Crystal, Symmetry, Case, Theory, Result, measured
rhombohedral B₅Ti₃Zn₂, R-3m, -, DFT (PBE), net spin moment 0.0 μ_B/atom, -
orthorhombic EuLaNi₂O₆, Pmc2₁, -, DFT (PBE), net spin moment 0.0 μ_B/atom, -
cubic AlF₆K₂Rb, Fm-3m, -, r2SCAN meta-GGA, centre of gravity of the occupied Rb p-orbital PDOS -6.65 eV; energy gap from the top of the Rb p band up to the bottom of the F p band 2.10 eV, -
orthorhombic As₂Os₃P₄, Pnnm, -, DD-r²SCANH with spin-orbit coupling, DD-r2SCANH minimum direct gap minus fundamental gap 0.00 eV, -
trigonal GeNaO₆Re, P312, -, r2SCAN meta-GGA, ΔH_f -1.7 eV/atom, -
cubic F₆TiV, Fm-3m, -, r²SCANh, computed direct band gap 1.36 eV; ρ 2.98 g cm⁻³, -
rhombohedral FeO₃Rh, R3m, -, r²SCAN+U, net spin moment 0.0 μ_B/atom, -
CsRbSn2, C2/c, -, HSE06 hybrid DFT, computed bandgap energy 1.4 eV, -
Y2Be2O5, C2/c, -, r2SCAN meta-GGA, V/N 10 Å3/atom, -
hexagonal Ba₃Ga₃SiZn₂, P-6m2, -, r2SCAN meta-GGA, ΔH_f -0.4 eV/atom, -
AgV2S4, I41/amd, "double counting: fixed, kelvin: 600", "PBEsol+DMFT at 600 K with a fixed double counting, paramagnetic", "E_g (DMFT, paramagnetic) 0.0 eV; DMFT mass enhancement 2.8; DMFT-calculated electronic heat capacity coefficient per f.u. 62.7 mJ/(mol K²); largest dynamically screened local magnetic moment along a single axis in the paramagnetic phase (DMFT) 1.5 μB; largest instantaneous local magnetic moment along one axis from DMFT 2.17 μB", -
orthorhombic Cs₃LiSn₄, Cmcm, -, r2SCAN meta-GGA, ΔH_f -0.3 eV/atom, -
Rb2CuF6, I4/mmm, -, r2SCAN meta-GGA, F₂ release energy 0.73 eV per molecule; first-step weight loss due to F₂ release 5.5 %, -
cubic BaIr₂, Fd-3m, -, r2SCAN meta-GGA, site magnetic moment (max.) 0.28 μB; J_s 0.10 T; absolute value of the spin polarization at E_F 4 %; energetic preference for ferromagnetism over the lowest-lying alternative ordering 6.5 meV per magnetic atom, -
orthorhombic FeNbO₆Sr₂, Cmmm, -, r²SCAN+U, ΔH_f -2.9 eV/atom, -
tetragonal KO₆U₂, P4bm, -, r²SCAN+U, net spin moment 0.0 μ_B/atom, -
rhombohedral BaF₆Pt, R-3, -, DFT (PBE), ρ 6.04 g cm⁻³; energy above the lowest-energy combination of other phases -176 meV per atom; E_coh per atom 4.21 eV/atom, -
triclinic F₆FeMg, P-1, -, r²SCAN+U, site magnetic moment (max.) 3.32 μB; J_s 0.00 T; energetic preference for ferromagnetism over the lowest-lying alternative ordering -2 meV per magnetic atom, -
orthorhombic CsKP₂Pt, Cmcm, -, r2SCAN meta-GGA, ΔH_f -0.7 eV/atom, -
SrNiIrSb2, P4/nmm, -, r2SCAN meta-GGA, ρ 8.92 g cm⁻³; energy above the lowest-energy combination of other phases 22 meV per atom; E_coh per atom 4.32 eV/atom; DOS at the Fermi level 0.47 per eV per atom, -
trigonal BaMg₂Sb₂, P-3m1, -, DFT (PBE), V/N 33 Å3/atom, volume 31.92 Å³/atom (diffraction)
cubic MnRhSb, F-43m, -, r2SCAN meta-GGA, J_s 0.76 T; absolute value of the spin polarization at E_F 5 %, saturation moment per atom 1.21 μB (C1_b half-Heusler)
Mg2Be3Si, P63/mmc, -, r2SCAN meta-GGA, incompressibility 85 GPa, -
orthorhombic B₃FO₄, Pca2₁, -, DD-r²SCANH, computed bandgap energy 13.3 eV, -